First-principles data

EuCd<sub>2</sub>SbAs in P3m1, 1/1 superlattice
functional: PBE
average volume per atom: 28 Å^3/atom

NbSF<sub>2</sub> in P4/mmm
functional: PBEsol
average volume per atom: 19 Å^3/atom

BeBrCl in Pccm, 2/2 superlattice
functional: PBE+D3(BJ)
average volume per atom: 24 Å^3/atom

ordered In<sub>0.5</sub>Ga<sub>0.5</sub>P in Pca2<sub>1</sub>, 2/2 superlattice
functional: MACE-MPA-0 (machine-learned potential)
average volume per atom: 24 Å^3/atom

ordered Zr<sub>0.5</sub>Ti<sub>0.5</sub> in P-6m2, 1/1 superlattice
functional: PBEsol
average volume per atom: 20 Å^3/atom

Co<sub>6</sub>AgIr in P-6m2, 1/1 superlattice
functional: PBE
average volume per atom: 12 Å^3/atom

ordered W<sub>0.5</sub>Mo<sub>0.5</sub>Ru<sub>3</sub> in P-6m2
functional: PBE
average volume per atom: 14 Å^3/atom

CsSnBrCl2 in P4/mmm
functional: PBEsol
average volume per atom: 35 Å^3/atom

Al2AsSb in R3m
functional: PET-OMat-S (machine-learned potential)
average volume per atom: 27 Å^3/atom

ferroelectric LiTaO3 in R3c
functional: SevenNet-0 (machine-learned potential)
average volume per atom: 11 Å^3/atom
experimental value: volume = 10.57 Å³/atom (293 K, diffraction)

CuPt-type In<sub>0.5</sub>Al<sub>0.5</sub>P
functional: PBE
average volume per atom: 23 Å^3/atom

ordered Hf<sub>0.5</sub>Zr<sub>0.5</sub>Co<sub>2</sub> in F-43m, 1/1 superlattice
functional: LDA
average volume per atom: 13 Å^3/atom

ordered Ge<sub>0.5</sub>Si<sub>0.5</sub>O<sub>2</sub> in P2<sub>1</sub>
functional: PBE
average volume per atom: 15 Å^3/atom

Li3OCl in Pm-3m
functional: MACE-MPA-0 (machine-learned potential)
average volume per atom: 12 Å^3/atom

Hf<sub>2</sub>Ti<sub>2</sub>CN in I-4m2, 1/1 superlattice
functional: MACE-MPA-0 (machine-learned potential)
average volume per atom: 14 Å^3/atom

diamond-cubic Ge in Fd-3m
functional: GFN1-xTB (tight binding)
average volume per atom: 24 Å^3/atom
experimental value: volume = 22.63 Å³/atom (diffraction)